Compound & Symmetry & System & Functional & EA [eV] & observed \\
\hline
InNbO$_3$ & No. 148 & freestanding sheet, 1-layer-thick film & mBEEF & 3.4 & - \\
PdNiTe & Pnma & (010) surface, 3.7 Å film & r²SCAN & 4.5 & - \\
Ba$_2$ZnBi$_2$ & No. 36 & (100)-oriented surface, d$_{slab}$ = 7.3 Å & r²SCAN & 2.8 & - \\
Li$_2$PtBr$_6$ & No. 162 & freestanding sheet, 3-layer-thick film & HSE06+D3 & 4.9 & - \\
TiMnS$_4$ & No. 10 & freestanding sheet, 2-layer-thick film & r²SCAN+rVV10 & 5.9 & - \\
InAt$_3$ & No. 12 & freestanding sheet, 2-layer-thick film & MS-B86bl & 4.3 & - \\
HfSSe & - & freestanding sheet & HSE06 & 4.9 & - \\
YTlGeBr$_6$ & No. 149 & (11$\bar{2}$0)-oriented surface, d$_{slab}$ = 10.8 Å & mBEEF & 3.3 & - \\
NaTl$_2$AlF$_6$ & No. 225 & (110)-oriented surface, d$_{slab}$ = 11.7 Å & GGA-PBEsol & 2.8 & - \\
Ca$_3$W$_2$N$_6$ & No. 139 & (101)-oriented surface, d$_{slab}$ = 3.8 Å & r²SCAN+SOC & 2.4 & - \\
MgVN$_2$ & No. 166 & (11$\bar{2}$0)-oriented surface, d$_{slab}$ = 4.3 Å & r²SCAN+D3(BJ)-ATM & 3.7 & - \\
SbSeO & C2 & sheet, 3 layers & r²SCAN+D3(BJ) & 3.6 & - \\
Ag$_2$SiS$_3$ & No. 36 & (100)-oriented surface, d$_{slab}$ = 17.1 Å & r²SCAN & 3.9 & - \\
Sr$_3$Cu$_2$O$_5$ & No. 71 & (010)-oriented surface, d$_{slab}$ = 3.9 Å & GAM & 3.6 & - \\
Ga$_4$AlAs$_4$Sb & No. 160 & (11$\bar{2}$0)-oriented surface, d$_{slab}$ = 6.1 Å & r²SCAN & 4.7 & - \\
MgCdTe$_2$ & No. 26 & (110)-oriented surface, d$_{slab}$ = 7.9 Å & HSE06 & 3.4 & - \\
BaO & No. 194 & (10$\bar{1}$0)-oriented surface, d$_{slab}$ = 15.6 Å & vdW-DF2 & 2.0 & BaO (Fm-3m): electron affinity 0.57 eV (powder, quoted from Tsou and Hensley) \\
Li$_2$SrAsH & No. 63 & (100)-oriented surface, d$_{slab}$ = 4.2 Å & HSE06 & 1.8 & - \\
MgCdSSe & No. 6 & (010)-oriented surface, d$_{slab}$ = 14.6 Å & r²SCAN & 3.8 & - \\
Rb$_2$ZrBr$_6$ & - & film with its surfaces parallel to the (111) planes, around 12 Å in thickness, indices relative to the ordered structure's axes & GGA-PBEsol & 3.6 & - \\
Sr$_2$SnS$_3$ & No. 15 & (001)-oriented surface, d$_{slab}$ = 4.0 Å & HSEsol & 2.6 & - \\
In$_2$GaP$_2$Sb & No. 44 & (010)-oriented surface, d$_{slab}$ = 6.3 Å & GGA-PBEsol & 4.4 & - \\
In$_3$B$_2$PAs$_4$ & No. 44 & (100)-oriented surface, d$_{slab}$ = 3.8 Å & HSE06 & 3.7 & - \\
BaPbCl4 & P4/mmm & (101) surface, 16.3 Å film & HSE06 & 3.4 & - \\